crystal & symmetry & case & lab value & functional & remark & result \\
\hline
SnCO$_4$ & P4/nbm & - & - & MACE-MPA-0 (machine-learned potential) & - & c$_{11}$ 72.89 GPa; c$_{12}$ 111.8 GPa; c$_{13}$ 38.17 GPa; c$_{33}$ 318.1 GPa; c$_{44}$ 85.40 GPa \\
Ba$_2$ZrVS$_6$ (barium zirconium vanadium sulfide) & P$\bar{3}$m1 & - & - & SevenNet-l3i5 (machine-learned potential) & - & c$_{11}$ 66.61 GPa; c$_{12}$ 30.86 GPa; c$_{13}$ 16.58 GPa; c$_{33}$ 75.54 GPa; c$_{44}$ -2.26 GPa \\
BeY$_2$P$_2$S & P$\bar{6}$m2 & - & - & SevenNet-0 (machine-learned potential) & - & c$_{11}$ 68.15 GPa; c$_{12}$ 35.68 GPa; c$_{13}$ 49.57 GPa; c$_{33}$ 159.1 GPa; c$_{44}$ -31.47 GPa \\
Pd2Ru2GeSi & P-6m2 & - & - & MACE-MPA-0 (machine-learned potential) & - & c$_{11}$ 255.7 GPa; c$_{12}$ 327.0 GPa; c$_{13}$ 182.6 GPa; c$_{33}$ 383.9 GPa; c$_{44}$ 60.20 GPa \\
ZnRuPBi & R3m & - & - & SevenNet-0 (machine-learned potential) & - & c$_{11}$ 53.52 GPa; c$_{12}$ 70.29 GPa; c$_{13}$ 28.24 GPa; c$_{33}$ 69.84 GPa; c$_{44}$ 0.78 GPa \\
K & Fm-3m & - & - & PET-OMat-S (machine-learned potential) & - & c$_{11}$ 3.37 GPa; c$_{12}$ 3.48 GPa; c$_{44}$ 2.35 GPa \\
Ti & Im-3m & - & - & DFT (PBE) & doubtful: the cell is unstable against strain in DFT & c$_{11}$ 92.25 GPa; c$_{12}$ 113.2 GPa; c$_{44}$ 41.39 GPa \\
TaBGe2 & R3m & - & - & PET-OMat-S (machine-learned potential) & - & c$_{11}$ 175.3 GPa; c$_{12}$ 85.13 GPa; c$_{13}$ 55.63 GPa; c$_{33}$ 146.2 GPa; c$_{44}$ -73.10 GPa \\
NaCl-type magnesium selenide & - & - & - & PBE+D3 & - & c$_{11}$ 123.3 GPa \\
SnZnO$_2$ (tin zinc oxide) & P4mm & - & - & DFT-LDA & doubtful: the cell is unstable against strain in DFT & c$_{11}$ 104.1 GPa; c$_{12}$ 95.25 GPa; c$_{13}$ 9.32 GPa; c$_{33}$ 20.40 GPa; c$_{44}$ -7.71 GPa \\
Cu$_2$CdSiO$_4$ & P$\bar{3}$m1 & - & - & SevenNet-0 (machine-learned potential) & - & c$_{11}$ 141.6 GPa; c$_{12}$ 101.3 GPa; c$_{13}$ 128.7 GPa; c$_{33}$ 383.6 GPa; c$_{44}$ -18.77 GPa \\
BaInAlO$_4$ (barium indium aluminum oxide) & R3m & - & - & MACE-MPA-0 (machine-learned potential) & - & c$_{11}$ 118.0 GPa; c$_{12}$ 89.35 GPa; c$_{13}$ 93.31 GPa; c$_{33}$ 242.2 GPa; c$_{44}$ -82.05 GPa \\
BaSiN2 & R3m & - & - & PBE+D3(BJ) & doubtful: the cell is unstable against strain in DFT & c$_{11}$ 141.6 GPa; c$_{12}$ 80.20 GPa; c$_{13}$ 32.12 GPa; c$_{33}$ 233.1 GPa; c$_{44}$ -24.92 GPa \\
TiGe (titanium germanide) & F$\bar{4}$3m & - & - & DFT (PBE) & doubtful: the cell is unstable against strain in DFT & c$_{11}$ 51.96 GPa; c$_{12}$ 64.94 GPa; c$_{44}$ -11.57 GPa \\
yttrium monoaluminate & R$\bar{3}$c & - & - & DFT (PBE) & doubtful: the cell is unstable against strain in DFT & c$_{11}$ 250.8 GPa; c$_{12}$ 264.6 GPa; c$_{13}$ 84.74 GPa; c$_{33}$ 348.7 GPa; c$_{44}$ 110.9 GPa \\
Ag$_2$Hf$_2$O$_5$ (silver hafnium oxide) & P4/mmm & - & - & MACE-MPA-0 (machine-learned potential) & - & c$_{11}$ -229.6 GPa; c$_{12}$ 541.5 GPa; c$_{13}$ 71.99 GPa; c$_{33}$ 125.9 GPa; c$_{44}$ -24.22 GPa \\
PdIr$_2$Si$_3$ (palladium iridium silicide) & P4mm & - & - & SevenNet-l3i5 (machine-learned potential) & doubtful: it relaxed to a cell whose proportions differ from the given one's by over 8% & c$_{11}$ 197.2 GPa; c$_{12}$ 251.1 GPa; c$_{13}$ 183.5 GPa; c$_{33}$ 288.1 GPa; c$_{44}$ 55.86 GPa \\
intermetallic Zn$_2$Bi & P6$_3$/mmc & - & - & PET-OMAD-S (machine-learned potential) & - & c$_{11}$ -14.92 GPa; c$_{12}$ 136.5 GPa; c$_{13}$ 48.45 GPa; c$_{33}$ 96.89 GPa; c$_{44}$ -18.45 GPa \\
Pb$_2$CrMoO$_8$ (lead chromium molybdenum oxide) & I$\bar{4}$m2 & - & - & MACE-MPA-0 (machine-learned potential) & - & c$_{11}$ 83.18 GPa; c$_{12}$ 27.47 GPa; c$_{13}$ 43.55 GPa; c$_{33}$ 137.6 GPa; c$_{44}$ -64.09 GPa \\
lead titanium oxide & R3m & using the BaTiO$_3$ cell parameters & - & DFT (PBE) & - & c$_{11}$ 177.9 GPa; c$_{12}$ 52.65 GPa; c$_{13}$ 12.47 GPa; c$_{33}$ 123.6 GPa; c$_{44}$ -69.24 GPa \\
intermetallic CoPdCuIn & F$\bar{4}$3m & - & - & PET-OMat-S (machine-learned potential) & - & c$_{11}$ 119.3 GPa; c$_{12}$ 126.2 GPa; c$_{44}$ 79.17 GPa \\
Zn$_4$GeSiO$_8$ & P3m1 & - & - & SevenNet-0 (machine-learned potential) & - & c$_{11}$ 116.9 GPa; c$_{12}$ 119.0 GPa; c$_{13}$ 82.87 GPa; c$_{33}$ 282.9 GPa; c$_{44}$ 36.25 GPa \\
CuZnSn$_2$O$_6$ (copper zinc tin oxide) & R3 & - & - & SevenNet-l3i5 (machine-learned potential) & - & c$_{11}$ 235.8 GPa; c$_{12}$ 157.0 GPa; c$_{13}$ 92.39 GPa; c$_{33}$ 186.8 GPa; c$_{44}$ -18.35 GPa \\
wurtzite aluminium nitride & P6$_3$mc & using the WN cell parameters & unstrained AlN (P63mc): C11 = 410.5 GPa (single crystal, ultrasonic pulse-echo), C12 = 140 GPa, C13 = 100 GPa, C44 = 124.6 GPa (single crystal, 300 K); unstrained AlN (wurtzite, P63mc): C33 = 395 GPa & PET-MAD-S 1.6 (machine-learned potential) & - & c$_{11}$ 411.8 GPa; c$_{12}$ 164.9 GPa; c$_{13}$ -138.3 GPa; c$_{33}$ -316.7 GPa; c$_{44}$ 45.19 GPa \\